Simulation summary

With GGA-PBEsol, we obtain for SnSi5C4Ge2 (P3m1, No. 156) a density of states within about 0.4 eV of the Fermi level of 0.154 states/eV per atom.
Calculations on LaYSc2O6 (R3) with HSE yield a calculated widest gap near the Fermi level of 5.827 eV and a calculated gap between filled and empty levels of 5.827 eV.
Calculations on a neutral S vacancy (site 1 of 2) in 4H-ZnS (P63mc) (32-atom cell, Zn-rich) with DFT-LDA (remark: doubtful: it includes the strain energy of another functional's geometry) yield a defect formation energy of 2.54 eV.
Calculations on Ga3B3As2N4 (Cm, No. 8) with GGA-PBEsol yield a static permittivity of 17.8.
Calculations on ZrO2(100) (Pca2_1, No. 29) (d_slab = 5.3 Å) with r²SCAN yield an electron affinity of 3.43 eV. Experimentally, ZrO2 (phase not stated) has an electron affinity of 2.5 eV.
With r2SCAN+rVV10, we obtain for a neutral Al vacancy (site 1 of 3) in Al3ScO6 (R3, No. 146) (simulation box of 40 atoms) a net spin moment of the cell of 3 μB and a largest spin moment on one atom of 0.497 μB.
Calculations on Ir2SbAsS2(001) (P2_1, No. 4) (d_slab = 17.7 Å) with HSE06@PBE yield a calculated band gap of 1.05 eV.
With r²SCAN, we obtain for substitutional Mn on the Cd site (next to 3 S and 1 Se) in HgCd2S2Se (P3m1, No. 156) (1-in-8 replacement) a lattice constant a of 4.215 Å, a lattice constant c of 10.34 Å, a mean distance from the doped site to its 4 nearest neighbours of 2.479 Å and a change in volume per atom of -1.256 %.
With HSE, we obtain for AlInGa2Sb4 (Cm) (remark: doubtful: it includes the strain energy of another functional's geometry) an energy of mixing from InGaSb2 and AlGaSb2 in the Cm structure of 2.173 meV/atom.
Calculations on MgO with GGA-PBEsol yield a longitudinal speed of sound in a polycrystal of 9.611 km/s, a transverse speed of sound in a polycrystal of 5.964 km/s and an elastic Debye temperature of 930.0 K. Measurements on it find a longitudinal speed of sound of 9.692 km/s, a transverse speed of sound of 6.03 km/s (295 K, Voigt-Reuss-Hill average of measured elastic constants) and a Debye temperature of 946 K (periclase, single crystal).
With PBE+D3(BJ), we obtain for Sc2Bi2S3Te3 (Cm, No. 8) a density of 6.088 g/cm³, a mean distance to the nearest neighbour of 2.721 Å, a lattice constant a of 19.74 Å, a lattice constant b of 4.015 Å, a lattice constant c of 6.880 Å and a β of the conventional cell of 99.15 °.
Calculations on half-Heusler SnAuLu(110) (d_slab = 4.6 Å) with GGA-PBEsol yield a mean distance to the nearest neighbour of 2.750 Å, a distance between the film's outermost nuclei of 2.522 Å and a shortest distance between two atoms of 2.696 Å.
Calculations on the (010) surface of Ga (Cmce) (3.8 Å film) with GGA-PBEsol yield a surface energy of 0.74 J/m². In experiments on Ga (Cmce), the mean surface energy is 0.77 J/m² (293 K).
Calculations on Cd3Se2S(010) (Cmc2_1, No. 36) (d_slab = 11.0 Å) with revTPSS yield an electron affinity of 4.38 eV.
Calculations on substitutional W on the vanadium site in CoVSb (F-43m, No. 216) (1-in-8 replacement) with vdW-DF-cx (remark: doubtful: it includes the strain energy of another functional's geometry) yield a substitution energy of 1.43 eV.
Calculations on substitutional As on the Si site (site 3 of 10) in Ge2Si5 (R3m, No. 160) (1-in-30 replacement) with DFT-LDA (remark: doubtful: it includes the strain energy of another functional's geometry) yield a substitution energy of 0.59 eV.